{"formula": "copper manganese fluoride (CuMnF4)", "sg": "P21/c, no. 14", "xc": "r2SCAN", "largest atomic moment [μB]": 4.11, "magnetisation [T]": 0.68, "lead of parallel spins over the best other order [meV per magnetic atom]": 3}
{"formula": "FeGeF8", "sg": "C2/m", "xc": "r2SCAN+U", "largest atomic moment [μB]": 3.17, "magnetisation [T]": 0.00, "lead of parallel spins over the best other order [meV per magnetic atom]": -6.9}
{"formula": "barium lanthanum ruthenium oxide (Ba2LaRuO6)", "sg": "P21, no. 4", "xc": "r2SCAN", "largest atomic moment [μB]": 1.61, "magnetisation [T]": 0.00, "lead of parallel spins over the best other order [meV per magnetic atom]": -7.1, "experimental value": "Ba2LaRuO6 (P-1): ordered moment 1.96 μB (powder, for Ru, neutron diffraction)"}
{"formula": "K2MnSiO5", "sg": "P21", "xc": "r2SCAN+U", "largest atomic moment [μB]": 2.50, "magnetisation [T]": 0.00, "lead of parallel spins over the best other order [meV per magnetic atom]": -78}
{"formula": "Np3Pt2Ga9", "sg": "Immm", "xc": "r2SCAN", "largest atomic moment [μB]": 3.86, "magnetisation [T]": 0.17, "size of the spin polarisation at Fermi level [%]": 8, "lead of parallel spins over the best other order [meV per magnetic atom]": -172}
{"formula": "brownmillerite Sr2Fe2O5", "sg": "Ima2, no. 46", "xc": "r2SCAN", "largest atomic moment [μB]": 3.76, "magnetisation [T]": 0.00, "lead of parallel spins over the best other order [meV per magnetic atom]": -300, "experimental value": "Sr2Fe2O5 (Pnma): ordered moment 4.5 μB (for Fe, 77 K)"}
{"formula": "CsCrI3", "sg": "C2/c", "xc": "r2SCAN+rVV10", "largest atomic moment [μB]": 3.67, "magnetisation [T]": 0.00, "lead of parallel spins over the best other order [meV per magnetic atom]": -9, "experimental value": "CsCrI3 (β, Pbcn): ordered moment 3.16 μB (for Cr, 1.2 K, neutron diffraction)"}
{"formula": "Co(ClO4)2", "sg": "R-3", "xc": "r2SCAN+rVV10", "remark": "the magnetic order is undecided", "largest atomic moment [μB]": 2.59, "magnetisation [T]": 0.25, "lead of parallel spins over the best other order [meV per magnetic atom]": 0.0}
{"formula": "NbFeBe4 intermetallic", "sg": "Cmmm, no. 65", "xc": "r2SCAN", "largest atomic moment [μB]": 2.05, "magnetisation [T]": 0.00, "size of the spin polarisation at Fermi level [%]": 0.0, "lead of parallel spins over the best other order [meV per magnetic atom]": -16}
{"formula": "hauerite (MnS2)", "sg": "Pa-3", "xc": "r2SCAN+rVV10", "largest atomic moment [μB]": 4.25, "magnetisation [T]": 0.00, "lead of parallel spins over the best other order [meV per magnetic atom]": -127, "experimental value": "ordered moment 5 μB (for Mn, 4.2 K)"}
{"formula": "Co2(PO4)(P2O7)", "sg": "Amm2", "xc": "r2SCAN+U", "remark": "the magnetic order is undecided", "largest atomic moment [μB]": 3.03, "magnetisation [T]": 0.00, "size of the spin polarisation at Fermi level [%]": 0.0, "lead of parallel spins over the best other order [meV per magnetic atom]": -1.9}
{"formula": "Mn2O3", "sg": "Im-3", "xc": "r2SCAN", "largest atomic moment [μB]": 4.55, "magnetisation [T]": 1.30, "size of the spin polarisation at Fermi level [%]": 100, "lead of parallel spins over the best other order [meV per magnetic atom]": -8.5, "experimental value": "Mn2O3 (Pbca): ordered moment 3.3 μB (for Mn, 2 K, neutron powder diffraction)"}
{"formula": "Li9Sm3Zn4 intermetallic", "sg": "P4/mmm, no. 123", "xc": "r2SCAN", "remark": "4f moments left out", "largest atomic moment [μB]": 0.11, "magnetisation [T]": 0.01, "size of the spin polarisation at Fermi level [%]": 4, "lead of parallel spins over the best other order [meV per magnetic atom]": 4}
{"formula": "Mg2NiO2(BO3)", "sg": "Pbam, no. 55", "xc": "r2SCAN+U", "largest atomic moment [μB]": 1.04, "magnetisation [T]": 0.00, "lead of parallel spins over the best other order [meV per magnetic atom]": -8}
{"formula": "iron vanadium molybdenum oxide (FeVMoO7)", "sg": "R3, no. 146", "xc": "r2SCAN", "largest atomic moment [μB]": 3.87, "magnetisation [T]": 0.00, "lead of parallel spins over the best other order [meV per magnetic atom]": -13, "experimental value": "FeVMoO7 (P-1): ordered moment 4 μB (for Fe, at 4 K, by neutron diffraction)"}
{"formula": "yttrium copper oxide (Y2CuO4)", "sg": "Cmce, no. 64", "xc": "r2SCAN", "largest atomic moment [μB]": 0.50, "magnetisation [T]": 0.00}